First-principles data

compound & space group & method & remark & V/N [Å³/atom] & lab value \\
\hline
magnesium hafnium sulfide MgHf2S4 & C2/m & PET-OMat-S (machine-learned potential) & - & 19.8 & - \\
barium scandium copper selenide BaScCuSe3 & P2_1/m & DFT-r2SCAN & - & 25.1 & - \\
Heusler Mn2VAl & Fm-3m & DFT-PBEsol & doubtful & 11.9 & - \\
ThCr2Si2-type RbCo2Se2 & I4/mmm & DFT-PBEsol & doubtful: it relaxed to a cell whose proportions differ from the given one's by over 8% & 19.8 & - \\
HfTa2Zr3GaBi2 & Amm2 & MACE-MPA-0 (machine-learned potential) & - & 21.3 & - \\
HfZr3Co4Ni4In4 & P-43m & DFT-PBEsol & - & 14.9 & - \\
C15 TaV2 & Fd-3m & DFT-r2SCAN & - & 14.9 & volume 15.29 Å³/atom (diffraction) \\
Mo6NiGa & Pm-3 & SevenNet-0 (machine-learned potential) & - & 15.2 & - \\
VSnSe4 & P-1 & rVV10 & doubtful: it relaxed to a cell whose proportions differ from the given one's by over 8% & 24.1 & - \\
SnGe3CSi7 & Cm & PET-OMat-S (machine-learned potential) & - & 20.3 & - \\
Ru-Co-Al compound Ru3Co2Al5 & P2/m & PET-OMat-S (machine-learned potential) & - & 12.9 & - \\
Ta-Rh compound TaRh2 & C2/m & DFT-HSE06 & - & 15.0 & - \\